DFT results

Within HISS, Ag2ZnPbS4 [I-4] is found to have a mean atomic volume of 23.6 Å³ per atom. cubic TaSi [P2₁3] was studied in SCAN, where its mean atomic volume equals 15.6 Å³ per atom. Within PBEsol, monoclinic InGa₃S₄Te₂ [Cm] is found to have a mean atomic volume of 26.7 Å³ per atom. trigonal AgAlSe₂ [P3m1] was studied in PBEsol, where its mean atomic volume equals 20.9 Å³ per atom. When AgAlSe2 (I-42d) is measured, the volume is 23.83 Å³/atom (diffraction). Within rMS-RPBEl, trigonal InAl₃Sb₂P₂ [P3m1] is found to have a mean atomic volume of 26.6 Å³ per atom. Within optB88-vdW, rhombohedral Ca₂BiCl [R3̄m] is found to have a mean atomic volume of 31.0 Å³ per atom. hexagonal ordered Zr₀.₅Ti₀.₅As [P6̄m2] was studied in HSE06, where its mean atomic volume equals 18.5 Å³ per atom. monoclinic VMoSb₄ [Cm] was studied in PET-OMAD-S (machine-learned potential), where its mean atomic volume equals 20.5 Å³ per atom. Within HSE12s, trigonal Ta₂CuCS₂ [P3m1] is found to have a mean atomic volume of 14.6 Å³ per atom. hexagonal FrGaTe₂ [P6₃/mmc] was studied in PBEsol, where its mean atomic volume equals 33.8 Å³ per atom. Na2TlInI4 [P2/m] was studied in r²SCAN, where its mean atomic volume equals 38.5 Å³ per atom. Within LDA, orthorhombic VIr (ε_[010] = +2.4%, uniaxial) is found to have a mean atomic volume of 13.2 Å³ per atom. Measurements on unstrained VIr (Cmmm) find a volume of 13.67 Å³/atom (diffraction). Ga2Sb [P63/mmc] was studied in PBEsol, where its mean atomic volume equals 21.3 Å³ per atom. Within MS1, cubic Si₄C₃Ge [P4̄3m] (under 6 GPa pressure) is found to have a mean atomic volume of 12.3 Å³ per atom. trigonal ZrMo₂SiC₄ [P3m1] was studied in SevenNet-l3i5 (machine-learned potential) (remark: doubtful: it relaxed to a cell whose proportions differ from the given one's by over 8%), where its mean atomic volume equals 13.1 Å³ per atom. tetragonal Nb₂Ru [I4/mmm] was studied in rMS-RPBEl, where its mean atomic volume equals 16.5 Å³ per atom. Within PET-OMAD-S (machine-learned potential), orthorhombic Ca₃Ag₂ [Immm] is found to have a mean atomic volume of 28.0 Å³ per atom. rhombohedral ordered Mg₀.₈Zn₀.₂Se [R3m] was studied in SevenNet-l3i5 (machine-learned potential), where its mean atomic volume equals 26.4 Å³ per atom. Within HSE06, trigonal Co₇Al₂ [P3̄m1] (remark: doubtful) is found to have a mean atomic volume of 12.0 Å³ per atom. Within BLYP, rhombohedral Rb₂K₂HgP₂ [R3̄m] is found to have a mean atomic volume of 40.7 Å³ per atom. tetragonal PdNi₂Ga [P4/mmm] was studied in LDA, where its mean atomic volume equals 11.8 Å³ per atom. Within LDA, tetragonal Be₂Mg₂SeTe₃ [P4̄m2] is found to have a mean atomic volume of 24.9 Å³ per atom. Within PET-OMat-S (machine-learned potential), ScIr2RhB2 [Cmmm] is found to have a mean atomic volume of 12.9 Å³ per atom. Within r²SCAN, tetragonal ordered InTe₀.₅Se₀.₅ [P4mm] is found to have a mean atomic volume of 28.3 Å³ per atom. zinc-blende MgSe [F-43m] was studied in r²SCAN, where its mean atomic volume equals 26.2 Å³ per atom. Pb2InTaO6 [P4/mmm] was studied in PBEsol, where its mean atomic volume equals 13.7 Å³ per atom. tetragonal ordered Mg₀.₅Zn₀.₅O [P4̄m2] was studied in PET-OMAD-S (machine-learned potential), where its mean atomic volume equals 11.9 Å³ per atom. Within HSE06, NaGaIn2Br6 [R-3] is found to have a mean atomic volume of 31.9 Å³ per atom. rhombohedral PdPtH₆ [R3̄] ((101̄0) in-plane biaxial strain of -1.6%) was studied in r2SCAN+SOC, where its mean atomic volume equals 8.4 Å³ per atom. orthorhombic Al₃As₂Sb [Imm2] ((010) in-plane biaxial strain of +1.5%) was studied in SCAN+rVV10, where its mean atomic volume equals 25.3 Å³ per atom. tetragonal CsKMgSe₂ [I4̄m2] was studied in r²SCAN, where its mean atomic volume equals 35.3 Å³ per atom. tetragonal YCuOSe [P4/nmm] was studied in SevenNet-l3i5 (machine-learned potential), where its mean atomic volume equals 16.7 Å³ per atom.